hauerite (MnS2): theory against experiment

Volume. Experiment gives 18.76 Å³/atom (diffraction). Calculations give 18.97 Å³/atom with PBE0, 13.07 Å³/atom with LDA, 13.32 Å³/atom with AM05, 13.86 Å³/atom with optB86b-vdW, 18.51 Å³/atom with r2SCAN, 13.88 Å³/atom with rev-vdW-DF2, 13.39 Å³/atom with PBEsol, 18.97 Å³/atom with HSE06, 19.04 Å³/atom with PET-OMATPES (a learned potential that was trained on r2SCAN), at its own relaxed structure and not DFT's, 17.89 Å³/atom with PBE, 18.8 Å³/atom with r2SCANh, 17.88 Å³/atom with revTPSS, 19.52 Å³/atom with LAK and 18.79 Å³/atom with revPBE.

Band gap. In the lab it is 2.0 eV (approximate value quoted from Zhou et al.). Calculations give 0.00 eV with LDA, 2.11 eV with HSEsol, 0.00 eV with PBEsol, 0.24 eV with PBE, 1.62 eV with LAK, 1.05 eV with SCAN, 0.00 eV with rVV10, 3.44 eV with r2SCAN0, 1.08 eV with r2SCAN, 2.10 eV with r2SCANh, 3.07 eV with PBE0, 0.46 eV with revTPSS, 2.21 eV with HSE06 and 0.00 eV with rev-vdW-DF2.

Highest zone-center phonon (calculated without LO-TO splitting). Experiment gives 480 cm⁻¹ (pyrite, powder, Raman scattering in diamond anvil cell). Calculations give 478 cm⁻¹ with r2SCAN.

Bulk modulus. In the lab it is 76 GPa (hauerite, powder, isothermal, static compression) and 65.9 GPa (pyrite, powder, 300 K, synchrotron XRD in diamond anvil cell). Calculations give 66 GPa with HSE06, 162 GPa with AM05, 66 GPa with r2SCAN, 59.8 GPa with PBE+U, 49.4 GPa with revPBE, 70.4 GPa with r2SCAN0, 46.1 GPa with PBE, 66.7 GPa with PBE0, 68.4 GPa with r2SCANh, 176 GPa with LDA, 163 GPa with PBEsol, 48.5 GPa with BLYP, 56.7 GPa with revTPSS and 71.8 GPa with HSEsol.

Formation energy. Measurements give -223.8 kJ/mol, or -0.7732 eV/atom (formation enthalpy, hauserite, 298.15 K), -225.71 kJ/mol, or -0.77978 eV/atom (formation enthalpy, 298 K), -53.5 kcal/mol, or -0.773 eV/atom (formation enthalpy, 298 K) and -210 kJ/mol, or -0.72 eV/atom (formation enthalpy, 298 K, thermochemical tables). Calculations give -0.746 eV/atom with PET-OMATPES (a learned potential that was trained on r2SCAN), at its own relaxed structure and not DFT's, -0.77 eV/atom with HSE06, -0.909 eV/atom with r2SCAN0, -0.581 eV/atom with PBEsol, -0.629 eV/atom with LDA, -0.812 eV/atom with r2SCANh, -0.782 eV/atom with PBE0, -0.508 eV/atom with rVV10, -0.332 eV/atom with RPBE, -0.603 eV/atom with vdW-DF3-opt2, -0.608 eV/atom with vdW-DF-cx, -0.718 eV/atom with r2SCAN, -0.473 eV/atom with BEEF-vdW and -0.347 eV/atom with PBE.

Density. Experiment gives 3.46 g/cm³ (hauerite, specific gravity) and 3.463 g/cm³ (cubic). Calculations give 3.56 g/cm³ with r2SCAN and 3.62 g/cm³ with r2SCAN+rVV10.